| formula | symmetry | system | theory | remark | result | measured |
|---|---|---|---|---|---|---|
| B3 calcium monosulfide | - | - | GW (G0W0 from PBE) | - | calculated lowest direct bandgap 5.165 eV | CaS (Fm-3m): smallest direct gap 5.3 eV |
| lanthanum hexaboride | Pm-3m | -2% equibiaxial strain in (111) | DFT-r2SCAN | - | density of states within about 0.2 eV of the Fermi energy 0.127 states/eV per atom; ΔE vs. the undeformed cell 9.403 meV per atom; average in-plane stress (tensile positive) -7.215 GPa | - |
| In2GaAlO6 | R3 | - | DFT-PBE | - | calculated energy band gap 2.14 eV | - |
| SnWO5 | Pm | -0.8% equibiaxial strain in (001) | DFT-PBE | doubtful | harmonic mean of the directional hole effective masses 2.132 m_e | - |
| HfWO4 | P2_1 | [100], [010] shear strain component = +3% | DFT-PBEsol | - | ΔE vs. the undeformed cell 3.576 meV per atom; shear stress 3.531 GPa | - |
| Sr2HfTiO6 | P4mm | - | PBE+rVV10L | - | V/N 13.2 Å³/atom | - |
| Re3Co5 | Pmm2 | - | DFT (LDA) | - | magnetic moment per atom 0.48 Bohr magnetons per atom | - |
| wurtzite boron nitride | - | +2% (10-10) biaxial strain, out-of-plane dimension fixed | GFN1-xTB (tight binding) | - | softest optical mode frequency at q = 0 (negative if unstable) 451.7 1/cm | - |
| MoSiC2 | P63mc | at 5 GPa | DFT-PBEsol | - | lattice parameter a 3.062 Å; c-axis length 11.06 Å; calculated density 5.474 g/cm3; mean nearest-neighbour distance 1.912 Å; mean bond length between the Mo site and its 4 nearest neighbours 2.030 Å | - |
| Ge4OS3 | Pm | -2.4% uniaxial strain along [010] | rev-vdW-DF2 | - | V/N 19.8 Å³/atom | - |
| TiNbN2 | P4/mmm | - | rSCAN | doubtful | average Fermi velocity 7.759 10⁵ m/s | - |
| Co2Pd | Immm | -3% equibiaxial strain in (001) | MEAM (force field) | doubtful: it relaxed to a cell whose proportions differ from the given one's by over 8% | ΔE vs. the undeformed cell 28.20 meV per atom; average in-plane stress (tensile positive) -11.94 GPa | - |
| Zn2SeTe | P2 | - | DFT-PBE | - | harmonic mean of the directional hole effective masses 0.126 m_e | - |
| Y3Sc4InN8 | Pm | at 6 GPa | DFT-PBE | - | lattice parameter a 5.715 Å; b lattice parameter 3.290 Å; c-axis length 10.84 Å; calculated density 5.569 g/cm3; mean nearest-neighbour distance 2.270 Å; minimum first-shell coordination distance d_min of Sc 2.206 Å | - |
| BaCa2Ti3O9 | Cmmm | - | MACE-MPA-0 (machine-learned potential) | - | E_f -3.22 eV per atom | - |
| SiSn | Pmma | uniaxial strain ε = -3% along [010] | WC | - | V/N 26.7 Å³/atom | - |
| Sr2TiSnO6 | Fm-3m | -2% biaxial strain in the (001) plane | rigid-ion Morse (force field) | - | ΔE vs. the undeformed cell 9.662 meV per atom; average in-plane stress (tensile positive) -6.315 GPa | - |
| La2Nb2O9 | C2/m | - | PET-OMat-S (machine-learned potential) | without LO-TO splitting | highest Γ-point phonon frequency 822 1/cm | - |
| ZrTi2Si2Ge | Cmmm | +1.5% strain along the [100] axis, no transverse cell relaxation | rev-vdW-DF2 | - | calculated energy band gap 0.00 eV | - |
| CuAu-ordered Ga2SbAs | - | [110], [001] shear strain component = +1.12% | PET-MAD-S 1.6 (machine-learned potential) | without LO-TO splitting | highest Γ-point phonon frequency 246 1/cm | - |
| Ti2V2Si3Ge | Pmm2 | uniaxial strain ε = +1.5% along [001] | DFT-PBEsol | - | V/N 13.8 Å³/atom | - |
| In3GaAsSb3 | Cm | - | DFT (LDA) | doubtful: it includes the strain energy of another functional's geometry | E_f -0.13 eV per atom | - |
| lithium metagallate | Pna2_1 | - | DFT-PBEsol | - | lattice parameter a 5.398 Å; b lattice parameter 6.365 Å; c-axis length 5.014 Å; calculated density 4.189 g/cm3; mean nearest-neighbour distance 1.879 Å | a = 5.406, b = 6.38, c = 5.013 Å (beta, orthorhombic, Pna2_1 setting, X-ray powder diffraction, on the paper's own axes), density 4.19 g/cm³ (orthorhombic, class 2mm) |
| RuFe5Pt2 | Cmmm | - | DFT-PBEsol | doubtful: it includes the strain energy of another functional's geometry | E_f 0.01 eV per atom | - |
| Li2BiNbO6 | R3 | - | HSE06@PBE | - | calculated energy band gap 2.70 eV | - |
| GaAlP2 | R3m | - | DFT (LDA) | - | V/N 19.9 Å³/atom | - |
| Sn2SSe | - | sheet, in the Ge2SSe lattice | DFT (LDA) | - | IP 4.32 eV | - |
| MgScAlO4 | R3m | +1.5% equibiaxial strain in (0001) | DFT-PBEsol | - | V/N 11.0 Å³/atom | - |
| Y2In2AlN5 | Imm2 | P = 3 GPa | DFT-PBE | - | V/N 12.7 Å³/atom | - |
| SnZn3O4 | P4/mmm | - | MACE-MPA-0 (machine-learned potential) | without LO-TO splitting | highest Γ-point phonon frequency 498 1/cm | - |
| Mn6SnGeC2 | P4/mmm | -4.5% equibiaxial strain in (001) | DFT-PBE | - | magnetic moment per atom 0.58 Bohr magnetons per atom | unstrained MnSn0.166667Ge0.166667C0.333333 (alloy, Pm-3m): saturation moment per atom 0.144 μB (1.8 K, isothermal magnetization M(H)) |
| Nb6PtAl | Pm-3 | - | DFT-PBEsol | doubtful | density of states within about 0.2 eV of the Fermi energy 1.449 states/eV per atom | - |